Computed values

Within r²SCAN+rVV10, indium(III) arsenate (Cmcm, No. 63) is found to have a cell volume per atom of 12.9 Å^3/atom.

ZnGa2Se2 (R-3m) was studied in HSE06 hybrid DFT (remark: doubtful: it relaxed to a cell whose proportions differ from the given one's by over 8%), where its cell volume per atom equals 28.5 Å^3/atom.

Within r2SCAN meta-GGA, HfSn$_{3}$O$_{8}$ (I-42m, No. 121) is found to have a cell volume per atom of 11.4 Å^3/atom.

Within HISS, Cd$_{4}$Zn$_{3}$S$_{5}$Te$_{2}$ (R3m, No. 160) (pressure: 1.5 GPa) is found to have a cell volume per atom of 24.5 Å^3/atom.

Within DFT-LDA, Ag$_{3}$VTe$_{4}$ (P-43m, No. 215) is found to have a cell volume per atom of 29.3 Å^3/atom.

Hf$_{2}$WRu (P4/mmm, No. 123) was studied in SevenNet-l3i5 (machine-learned potential), where its cell volume per atom equals 17.8 Å^3/atom.

ordered CdSe$_{0.5}$Te$_{0.5}$ (P-4m2, No. 115) (ε_[001] = -2.25%, uniaxial) was studied in DFT (PBEsol), where its cell volume per atom equals 31.1 Å^3/atom.

Within PET-OMat-S+D3(BJ) (machine-learned potential), delafossite silver indium oxide (R-3m, No. 166) is found to have a cell volume per atom of 15.0 Å^3/atom. As measured, it has a volume of 14.63 Å³/atom (diffraction).

Within HSE06 hybrid DFT, LaRh$_{2}$Zn$_{3}$ (P6/mmm, No. 191) (ε_[1-100] = +1%, uniaxial) is found to have a cell volume per atom of 17.8 Å^3/atom.

CsAgAlF$_{6}$ (C2, No. 5) was studied in HSE06 hybrid DFT, where its cell volume per atom equals 18.8 Å^3/atom. Experimentally, CsAgAlF6 (Pnma) has a volume of 15.37 Å³/atom (diffraction).

LaCo2Sb2 (Fmmm) was studied in HSE12s (remark: doubtful: it relaxed to a cell whose proportions differ from the given one's by over 8%), where its cell volume per atom equals 23.2 Å^3/atom.

Within DFT (PBEsol), LuMo$_{2}$Si$_{2}$ (I4/mmm, No. 139) is found to have a cell volume per atom of 16.7 Å^3/atom.

Within r2SCAN meta-GGA, BaCaSb (I4/mmm) is found to have a cell volume per atom of 37.8 Å^3/atom.

Within mBEEF, Rb$_{2}$LuScS$_{4}$ (P2/m, No. 10) is found to have a cell volume per atom of 25.7 Å^3/atom.

Mg2SiO4 (P-3m1) (-1.2% uniaxial strain along [1-100]) was studied in r2SCAN meta-GGA, where its cell volume per atom equals 10.4 Å^3/atom. Experimentally, unstrained Mg2SiO4 (Pnma) has a volume of 10.34 Å³/atom (296 K, diffraction).

Within r2SCAN meta-GGA, SrCaNi2Si2 (P4mm) is found to have a cell volume per atom of 19.9 Å^3/atom.

HfZr$_{2}$GeO$_{8}$ (P-42m, No. 111) was studied in vdW-DF3-opt2, where its cell volume per atom equals 10.8 Å^3/atom.

Within HSE06 hybrid DFT, AuIn3As2Te2 (P-4m2) is found to have a cell volume per atom of 30.9 Å^3/atom.

Within DFT-LDA, Bi4Te4SeS (P2/m) is found to have a cell volume per atom of 30.4 Å^3/atom.

Within HISS+SOC, MgZrZn (P4/nmm, No. 129) is found to have a cell volume per atom of 19.9 Å^3/atom.

ordered Sn$_{0.5}$Ge$_{0.2}$Si$_{0.3}$ (Imm2, No. 44) was studied in r2SCAN meta-GGA, where its cell volume per atom equals 27.7 Å^3/atom.

Lu$_{2}$S (P4/nmm, No. 129) was studied in MACE-MPA-0 (machine-learned potential), where its cell volume per atom equals 23.5 Å^3/atom.

Within EAM (force field), PdNi2Al (P4/mmm) (at 7.5 GPa) is found to have a cell volume per atom of 12.7 Å^3/atom.

LaRh$_{2}$Si$_{2}$P (I4/mmm, No. 139) was studied in r²SCAN+SOC, where its cell volume per atom equals 19.2 Å^3/atom.